Simulation summary

CoNi3O6 in Pm, monoclinic was studied in PBE+U, where its formation energy equals -0.93 eV per atom.
Within PBE, LaO3V in Pnma, orthorhombic (in the ferromagnetic phase) is found to have a density of states within about 0.4 eV of the Fermi level of 0.493 states/eV per atom and a spin polarisation near the Fermi level of 96.85 %.
Within PBE+D3(BJ), Ga4TeSeS2 in P3m1 (+1.6% biaxial strain in the (0001) plane) (remark: doubtful: the gap is so narrow that the bands may be inverted) is found to have a hole mass (harmonic mean over directions) of 0.211 m_e.
Within vdW-DF-C09, SiSn in Pmma (-3.6% biaxial strain in the (100) plane) is found to have a volume of 26.1 Å³ per atom.
Within HSE06, AlGa2N4Sc in P3m1, trigonal (at a pressure of 16 GPa) is found to have a computed smallest direct gap of 4.173 eV.
Within HSE06, In3AlN4 in Pm is found to have a computed band gap of 1.32 eV.
Within optB88-vdW, C3NbTa2 in P-6m2, hexagonal (ε = -3% along [0001], all other strain components zero) is found to have a density of states within about 0.4 eV of the Fermi level of 0.408 states/eV per atom.
Within MACE-MPA-0 (machine-learned potential), CoMgO2 in P3m1, trigonal (remark: not the ground state) is found to have a shear modulus (Hill average) of 49.30 GPa, a Young's modulus (Hill average) of 131.9 GPa, an elastic constant C11 of 213.0 GPa, an elastic constant C12 of 118.0 GPa, an elastic constant C13 of 95.92 GPa and an elastic constant C33 of 182.2 GPa.
wurtzite BP ((0001) in-plane biaxial strain of +1%) was studied in PBE, where its lowest optical phonon at the zone centre (negative if imaginary) equals 214.2 cm⁻¹.
Within r²SCAN, an atomically thin sheet of MoReS8V2 (+4.5% in-plane uniaxial strain perpendicular to the shortest lattice vector) is found to have a density of states within about 0.2 eV of the Fermi level of 0.313 states/eV per atom.
Within rev-vdW-DF2, CdPbS2 in Cm, monoclinic (same cell size and shape as PbCdSe2) (remark: doubtful: a control may not isolate what it is meant to, or may not be quite as described) is found to have a computed band gap of 1.02 eV.
Within PBE, Na3O4P in I-42m, tetragonal is found to have a lowest optical phonon at the zone centre (negative if imaginary) of 132.3 cm⁻¹.
S5Se3Sn4 in Cm, monoclinic (-2.4% strain applied along the [010] axis) was studied in HSE06@PBE, where its computed smallest direct gap equals 1.078 eV. In experiments on unstrained SnS1.25Se0.75 (alloy, P-3m1), the optical gap is 1.71 eV (300 K, piezoreflectance).
wurtzite CdSe was studied in HSE06@PBE, where its computed band gap equals 1.31 eV. In experiments on it, the band gap is 1.74 eV (α, 298 K).
Within CHGNet 0.3.0 (machine-learned potential), HfSi2Ti in Pmc2_1, orthorhombic is found to have a volume of 16.2 Å³ per atom.
Br2PPbSc in P-6m2, hexagonal (at a pressure of 1.5 GPa) was studied in r²SCAN+rVV10 (remark: without LO-TO splitting), where its highest zone-center phonon frequency equals 415 cm⁻¹.
Pt3NiGe2Si2 in Pm (+4.5% shear strain between [010] and [100]) was studied in PBEsol, where its density of states within about 0.2 eV of the Fermi level equals 0.286 states/eV per atom, its energy relative to the unstrained cell equals 7.274 meV/atom and its shear stress equals 3.463 GPa.
Within PBE, orthorhombic NiGe in Pnma (-1.2% biaxial strain in the (001) plane) is found to have a volume of 13.8 Å³ per atom. In experiments on unstrained NiGe (Pnma), the volume is 13.40 Å³/atom (diffraction).
Within SevenNet-l3i5 (machine-learned potential), Co2Ni2RuSi10 in R-3m, rhombohedral ((0001) in-plane biaxial strain of -2%) is found to have a volume of 13.3 Å³ per atom.
CuPt-ordered GaInSb2 in R3m, rhombohedral ((0001) in-plane biaxial strain of +1%) was studied in PBEsol, where its volume equals 32.0 Å³ per atom.
Within AM05, MgPbSeTe in R3m, rhombohedral is found to have a mean electron effective mass of 0.22 electron masses.
Ge6SSe3Te2 in Pm, monoclinic was studied in LDA (remark: doubtful: the gap is so narrow that the bands may be inverted), where its hole mass (harmonic mean over directions) equals 0.072 m_e.
Within PBEsol, GeMg2O6Sn in Cm, monoclinic (+1.6% (100) biaxial strain, out-of-plane dimension fixed) is found to have an energy relative to the unstrained cell of 4.806 meV/atom and a mean in-plane stress, positive in tension of 4.339 GPa.
GeO8Si3 in C2, monoclinic ((100) in-plane biaxial strain of +2%) was studied in rigid-ion Morse (force field), where its volume equals 15.1 Å³ per atom.